DFT results

At the hybrid DFT (HSE06) level, orthorhombic Mn-Al-Sn compound MnAlSn (Pnma) ((001) in-plane biaxial strain of +1.6%, no out-of-plane cell relaxation) shows a calculated direct band gap of 1.840 eV, a strain energy E_s of 7.082 meV/atom and a mean biaxial stress (tension positive) of 4.511 GPa.

At the r2SCAN+rVV10 level, monoclinic As2 B1 Rb3 (C2/c) (at 4.5 GPa) shows a calculated direct band gap of 2.007 eV.

When unstrained Ba3V2O8 (R-3m) is measured, the optical gap is 3.57 eV (powder, diffuse reflectance edge). According to r2SCAN+SOC, rhombohedral barium vanadium oxide Ba3V2O8 (R-3m) ((0001) in-plane biaxial strain of -0.5%) has a calculated direct band gap of 4.358 eV.

At the DFT (PBEsol) level, orthorhombic As1 In6 P5 (C222) shows a calculated direct band gap of 0.399 eV.

At the vdW-DF3-opt1 level, orthorhombic ordered Ba0.75Sr0.25HfO3 (Amm2) shows a calculated direct band gap of 3.856 eV.

According to PBE0+SOC, orthorhombic cesium copper selenide CsCuSe (Cmcm) (uniaxially strained by +1.2% along [100]) has a calculated direct band gap of 3.405 eV, a strain energy E_s of 0.269 meV/atom and a tension-positive uniaxial stress of 0.192 GPa.

Experimentally, SiC (cubic, F-43m) has a smallest direct gap of 6.0 eV (300 K). According to mTASK, 4H-SiC (P63mc) has a calculated direct band gap of 4.268 eV.

According to HSE06+D3(BJ), monoclinic As1 Cl2 F1 (Cm) (at 4.5 GPa) has a calculated direct band gap of 4.579 eV.

In experiments on BaZr0.5Sn0.5O3 (alloy, Pm-3m), the band gap is 4.2 eV (UV-vis diffuse reflectance at room temperature). At the DD-RSH-CAM+SOC level, cubic barium zirconium tin oxide Ba2ZrSnO6 (Fm-3m) shows a calculated direct band gap of 7.333 eV.

At the hybrid DFT (HSE06) level, KGaH2 (Cmcm) shows a calculated direct band gap of 1.927 eV.

At the hybrid DFT (HSE06) level, monoclinic ordered AlSi0.25Ge0.75P (Cm) ((001) in-plane biaxial strain of -1%) shows a calculated direct band gap of 1.484 eV.

According to hybrid DFT (HSE06), rhombohedral ordered MgS0.25Se0.5Te0.25 (R3m) has a calculated direct band gap of 2.332 eV and a hole effective mass (harmonic mean over directions) of 0.486 mₑ.

According to hybrid DFT (HSE06), tetragonal Au1 La2 Li1 O2 Te2 (P-4m2) (with the lattice vectors of LiLa2AuO2Se2) has a calculated direct band gap of 2.224 eV.

According to hybrid DFT (HSE06), hexagonal ordered Ge0.25Si0.75 (P-6m2) (with the lattice vectors of SnSi3) has a calculated direct band gap of 1.014 eV.

When unstrained As2Te3 (C2/m) is measured, the band gap is 1.0 eV (298 K). At the SCAN+rVV10 level, monoclinic As2Te3 ((001) in-plane biaxial strain of +2%) shows a calculated direct band gap of 0.509 eV.

According to hybrid DFT (HSE06), rhombohedral ordered Mg0.5Cd0.5S0.5Se0.5 (R3m) has a calculated direct band gap of 2.330 eV.